Calculated properties

Calculations on SnNCl (space group P3m1) with PBE+D3 yield a volume of 18.8 Å³/atom.
Calculations on Al8S3Se5 (space group No. 156) with PBE+D3(BJ) yield a lowest optical phonon at the zone centre (negative if imaginary) of 15.42 cm⁻¹ and a mean electronic relative permittivity of 6.511.
With PBE, we obtain for PbSO4 (space group Pmn21) a lowest optical phonon at the zone centre (negative if imaginary) of 33.39 cm⁻¹.
With revTPSS, we obtain for LiMnO4Sn (space group No. 26) (↑↓↑↓ spin stacking of (001) planes) a net moment of 0.00 μB/atom.
Calculations on high quartz (O2Si) (ε_biax = -0.8% in the (0001) plane) with r2SCAN yield a mean electron mass of 0.52 m_e. When O2Si (amorphous) is measured, the electron mass is 0.5 m_e (film, tunnelling effective mass, thermally grown thin oxide, Fowler-Nordheim tunnelling).
Calculations on Fe4P (space group No. 215) with PET-OMat-S (machine-learned potential) yield a volume of 13.7 Å³/atom.
With r2SCAN, we obtain for rutile SnO2 (space group P42/mnm) an elastic constant C44 of 99.98 GPa, a Poisson's ratio (Hill average) of 0.295, a longitudinal speed of sound in a polycrystal of 7.032 km/s, a transverse speed of sound in a polycrystal of 3.794 km/s and an elastic Debye temperature of 548.5 K. When it is measured, the C44 is 103 GPa (single crystal, ultrasonic pulse superposition), the Poisson's ratio is 0.29 (single crystal, Voigt-Reuss-Hill average of ultrasonic elastic constants), the longitudinal speed of sound is 7.046 km/s (single crystal, Voigt-Reuss-Hill average of ultrasonic elastic constants), the transverse speed of sound is 3.84 km/s (rutile) and the Debye temperature is 555 K (single crystal, from elastic constants, from ultrasonic elastic constants).
With PBEsol, we obtain for InGaO3 (space group R32) (+1% biaxial strain in the (0001) plane, other dimensions held) (remark: doubtful) a hole mass (harmonic mean over directions) of 2.056 m_e.
With PBEsol, we obtain for Ag5Al3 (space group No. 5) (remark: doubtful) a density of states within about 0.2 eV of the Fermi level of 0.267 states/eV per atom.
With LDA, we obtain for CoMnP (space group No. 189) a density of states within about 0.2 eV of the Fermi level of 0.804 states/eV per atom, a spin polarisation near the Fermi level of -4.66 % and a largest spin moment on one atom of 2.312 μB.
Calculations on MgO4Zn3 (space group No. 25) (ε_biax = -2% in the (001) plane) with rigid-ion Morse (force field) yield an energy relative to the unstrained cell of 2.451 meV/atom and a mean in-plane stress, positive in tension of -1.758 GPa.
Calculations on rock salt PbSe (space group No. 225) with SevenNet-0 (machine-learned potential) yield a volume of 30.1 Å³/atom. When PbSe (Fm-3m) is measured, the volume is 28.45 Å³/atom (120 K, diffraction).
With PBE, we obtain for Ge2O6TiZr (space group No. 123) (at 2 GPa) a calculated band gap of 1.12 eV.
Calculations on GaAlNAs (space group P3m1) (-1% biaxial strain in the (0001) plane) with PBE yield a density of states within about 0.4 eV of the Fermi level of 0.117 states/eV per atom, an energy relative to the unstrained cell of 1.836 meV/atom and a mean in-plane stress, positive in tension of -1.756 GPa.
Calculations on NiAs-type NiTe (uniaxial [0001] strain of -3%) with LDA yield a volume of 17.3 Å³/atom. Experimentally, unstrained NiTe (P63/mmc) has a volume of 18.15 Å³/atom (diffraction).
Calculations on BeO (space group No. 216) (ε_biax = -1.6% in the (111) plane) with PBE yield a volume of 6.8 Å³/atom. In experiments on unstrained BeO (P63mc), the volume is 6.90 Å³/atom (diffraction).
With GFN1-xTB (tight binding), we obtain for a sheet of PtS2 (ε_biax = +1.2% in plane) an energy relative to the unstrained cell of 2.566 meV/atom and a mean in-plane stress, positive in tension of 0.906 N/m.
With PBE0@PBE, we obtain for S4Se2Sn3 (space group No. 164) (P-3m1 chemical order, 33% hetero-pairs) a calculated smallest direct gap of 2.564 eV.
With r2SCAN, we obtain for a sheet of ZrTiSe2Te2 (remark: doubtful) a work function of 5.02 eV.
With WC, we obtain for cubic O3SrZr (at 7.5 GPa) a mean electron mass of 0.48 m_e.
Calculations on GeO4Zr (space group No. 65) with PBEsol yield a volume of 11.3 Å³/atom. When GeO4Zr (I41/a) is measured, the volume is 10.41 Å³/atom (diffraction).
Calculations on Co3Fe2Ni3 (space group No. 47) with PBE yield a volume of 11.1 Å³/atom.
With revPBE+D3(BJ), we obtain for Hg2SSe (space group No. 156) a volume of 27.4 Å³/atom.
With SevenNet-l3i5 (machine-learned potential), we obtain for IrKLaO4 (space group No. 107) (ε_biax = -0.75% in the (110) plane) a volume of 14.2 Å³/atom.